Simulation summary

PBEsol run on NiSrSb2O6 in No. 146, on the lattice of SrPdSb2O6 finished: net magnetic moment μ = 0.20 μB/atom
r2SCAN run on AlScY2O6 in No. 12 finished: ΔHf = -3.69 eV/atom
RPA@r2SCAN run on lithium oxide (Li2O) in No. 136 (remark: doubtful: it includes the strain energy of another functional's geometry) finished: ΔHf = -1.97 eV/atom [measured: Li2O (cubic, Fm-3m): formation enthalpy -2.066 eV/atom (298.15 K)]
HISS run on Nb2FeTeS5 in No. 8 finished: net magnetic moment μ = 0.18 μB/atom
PBEsol run on BaZnO2 in P3121, -1.6% biaxial strain in the (10-10) plane finished: strain energy = 3.523 meV/atom, mean in-plane stress (negative in compression) = -2.051 GPa
AM05 run on dititanium carbide (Ti2C) in No. 164 finished: DOS within ~0.2 eV of EF = 0.750 states/eV per atom, average Fermi velocity = 2.476 10⁵ m/s
r2SCAN run on Al2GaIn2Sb5 in No. 119 finished: volume = 31.6 Å³/atom
r2SCAN run on Ni7Nb in No. 187 finished: bulk modulus B0 = 226 GPa
PET-MAD-S 1.6 (machine-learned potential) run on magnesium telluride (MgTe) in No. 216, -3% uniaxial strain along [111] finished: strain energy = 4.351 meV/atom, axial stress under uniaxial loading (tensile positive) = -1.359 GPa
PET-OMAD-S (machine-learned potential) run on Cu7Au3 in No. 12 finished: frequency of the lowest Γ-point optical mode (negative values denote imaginary frequencies) = 65.48 cm⁻¹
r2SCAN+rVV10 run on Sc2Ba2O5 in No. 12 (remark: doubtful: it includes the strain energy of another functional's geometry) finished: ΔHf = -3.46 eV/atom
AM05 run on MgZrRuRh in P-43m (remark: doubtful: it includes the strain energy of another functional's geometry) finished: relative energy vs. F-43m ordering = 4.149 meV/atom
GFN1-xTB (tight binding) run on Ga4CaO7 in No. 15, +1.5% uniaxial strain along [010], other dimensions held finished: strain energy = 1.244 meV/atom, axial stress under uniaxial loading (tensile positive) = 1.988 GPa
r2SCAN+D3(BJ) run on C10H4O2Se4 in P-1 (remark: doubtful: the cell isn't fully relaxed) finished: conduction-band effective mass = 2.57 m₀
r2SCAN+D3(BJ) run on AgO2F in No. 20 finished: volume = 12.6 Å³/atom
r2SCAN run on Kr in P63/mmc, -1% uniaxial strain along [1-100] (remark: doubtful) finished: reciprocal of the direction-averaged inverse hole effective mass = 3.139 m₀
MS-B86bl run on zinc telluride (ZnTe), +3.6% shear strain between [110] and [001] finished: conduction-band effective mass = 0.09 m₀ [measured: unstrained ZnTe (F-43m): electron mass 0.12 m_e (average weighted mass)]
HSE06 run on RhNiCsCl6 in No. 162, +3% shear strain between [11-20] and [1-100] finished: net magnetic moment μ = 0.22 μB/atom
HSE06 run on Zn6S3Se2Te in No. 160 finished: ΔHf = -0.82 eV/atom
HSE06+D3 run on CO2 in Pbcn (remark: doubtful) finished: reciprocal of the direction-averaged inverse hole effective mass = 3.474 m₀
PBEsol run on La2NiCu in Amm2 finished: DOS within ~0.2 eV of EF = 0.996 states/eV per atom, average Fermi velocity = 2.957 10⁵ m/s, total-energy difference E − E_P21/m = 6.22 meV/atom
HSE06 run on VZn2Se4 in No. 82 finished: largest on-site spin moment = 1.205 μ_B
LDA run on C10H4N4S4 in P21/c, at 2 GPa (remark: doubtful) finished: reciprocal of the direction-averaged inverse hole effective mass = 1.094 m₀
PET-OMat-S (machine-learned potential) run on GaAl4N2As3 in I-4m2 finished: volume = 17.3 Å³/atom
r2SCAN+rVV10 run on C6H6O7 in No. 19, at 0.5 GPa (remark: doubtful) finished: reciprocal of the direction-averaged inverse hole effective mass = 7.312 m₀
PET-OMat-S (machine-learned potential) run on CoSr2N2O8 in No. 12, at 8 GPa finished: volume = 12.1 Å³/atom
r2SCAN run on MgBaPH in No. 129 finished: conduction-band effective mass = 0.64 m₀
SOGGA11 run on L12 Co3Ti, +1.6% uniaxial strain along [111] finished: volume = 12.4 Å³/atom [measured: unstrained Co3Ti (Pm-3m): volume 11.80 Å³/atom (diffraction)]
r2SCAN+rVV10 run on NbSn3S3Se5 in Pm finished: computed band-gap energy = 0.00 eV
BEEF-vdW run on InCd2Sc3 in No. 123, -1.2% biaxial strain in the (100) plane finished: DOS within ~0.2 eV of EF = 1.052 states/eV per atom, strain energy = 0.996 meV/atom, mean in-plane stress (negative in compression) = -0.553 GPa
r2SCAN run on Mg2AgAlS4 in Aem2 finished: ΔHf = -1.27 eV/atom
MS2 run on Pd5Ni5Nb2 in No. 47 finished: DOS within ~0.4 eV of EF = 0.859 states/eV per atom